Simulation summary

With r2SCAN, we obtain for Hf2Rh [I4/mcm] a volumetric mass density of 13.09 g/cm3, a ⟨dNN⟩ of 2.768 Å, a lattice parameter a of 6.417 Å, a cell length c of 5.665 Å and a Rh-site bond length averaged over the 10 nearest neighbours of 2.781 Å. With rev-vdW-DF2, we obtain for HgO [P3221] a volumetric mass density of 10.81 g/cm3. Experimentally, HgO (P3221) has a density of 11.14 g/cm³ (trigonal). Calculations on zinc-blende ZnSe [F-43m] with r2SCAN yield a volumetric mass density of 5.272 g/cm3, a ⟨dNN⟩ of 2.453 Å, a lattice parameter a of 5.666 Å and an average bond length from Se to its 4 closest atoms of 2.453 Å. When it is measured, the density is 5.26 g/cm³ (theoretical density) and a = 5.668 Å (cubic, 300 K). Calculations on MgAu2O4 [I4_1/a] with r2SCAN yield a volumetric mass density of 9.664 g/cm3, a ⟨dNN⟩ of 2.024 Å, a lattice parameter a of 5.697 Å, a cell length c of 10.21 Å and a Mg-site bond length averaged over the 8 nearest neighbours of 2.377 Å. Calculations on Na2LaScTe4 [P2/m] with r2SCAN yield a volumetric mass density of 4.791 g/cm3, a ⟨dNN⟩ of 3.089 Å, a lattice parameter a of 7.722 Å, a b of 4.442 Å, a cell length c of 7.906 Å and a conventional unit cell angle β of 108.9 deg. With PBEsol, we obtain for FeGa2Se4 [I-42m] a volumetric mass density of 5.208 g/cm3, a ⟨dNN⟩ of 2.395 Å, a lattice parameter a of 5.403 Å, a cell length c of 11.16 Å and a Fe-site bond length averaged over the 4 nearest neighbours of 2.380 Å. Calculations on SrCuZn2In [Imm2] with r2SCAN yield a volumetric mass density of 6.248 g/cm3, a ⟨dNN⟩ of 2.695 Å, a lattice parameter a of 4.354 Å, a b of 4.363 Å, a cell length c of 11.10 Å and a Cu-site bond length averaged over the 5 nearest neighbours of 2.583 Å. Calculations on NaGaIn2Br6 [R-3] with r2SCAN yield a volumetric mass density of 4.296 g/cm3, a ⟨dNN⟩ of 2.743 Å, a lattice parameter a of 7.834 Å, a cell length c of 17.49 Å and an average distance from the Br site to its first coordination shell of 2.550 Å. With HSE06, we obtain for HgIn2TeSe3 [Cm] a volumetric mass density of 6.029 g/cm3, a ⟨dNN⟩ of 2.649 Å, a lattice parameter a of 8.340 Å, a b of 8.498 Å, a cell length c of 6.180 Å and a conventional unit cell angle β of 92.01 deg. Calculations on ScCu3 [Fm-3m] with r2SCAN yield a volumetric mass density of 7.028 g/cm3, a ⟨dNN⟩ of 2.625 Å, a lattice parameter a of 6.061 Å and a Cu-site bond length averaged over the 8 nearest neighbours of 2.625 Å. With r2SCAN, we obtain for TaGe [Cmcm] a volumetric mass density of 12.59 g/cm3, a ⟨dNN⟩ of 2.598 Å, a lattice parameter a of 3.335 Å, a b of 9.341 Å, a cell length c of 4.294 Å and a Ta-site bond length averaged over the 7 nearest neighbours of 2.701 Å. With r2SCAN, we obtain for ZnGaAsO [Pca2_1] a volumetric mass density of 5.671 g/cm3, a ⟨dNN⟩ of 2.084 Å, a lattice parameter a of 6.186 Å, a b of 7.163 Å, a cell length c of 5.974 Å and an As-site bond length averaged over the 4 nearest neighbours of 2.409 Å. Calculations on Ca2La2Ag2SeS5 [Cm] with r2SCAN yield a volumetric mass density of 4.577 g/cm3, a ⟨dNN⟩ of 2.746 Å, a lattice parameter a of 18.39 Å, a b of 4.012 Å, a cell length c of 8.263 Å and a conventional unit cell angle β of 104.6 deg. Calculations on Ni3Ag3O4 [R-3m] with r2SCAN yield a volumetric mass density of 6.473 g/cm3, a ⟨dNN⟩ of 1.913 Å, a lattice parameter a of 6.074 Å, a cell length c of 13.58 Å and a Ni-site bond length averaged over the 2 nearest neighbours of 1.808 Å. With r2SCAN, we obtain for YAgPb2S4 [P2/m] a volumetric mass density of 6.406 g/cm3, a ⟨dNN⟩ of 2.823 Å, a lattice parameter a of 6.966 Å, a b of 4.065 Å, a cell length c of 7.168 Å and a conventional unit cell angle β of 109.2 deg. With PBEsol, we obtain for Ca2AsI [R-3m] a volumetric mass density of 3.927 g/cm3, a ⟨dNN⟩ of 3.001 Å, a lattice parameter a of 4.330 Å, a cell length c of 22.03 Å and an As-site bond length averaged over the 6 nearest neighbours of 2.884 Å. When Ca2AsI (R-3m) is measured, a = 4.397 Å.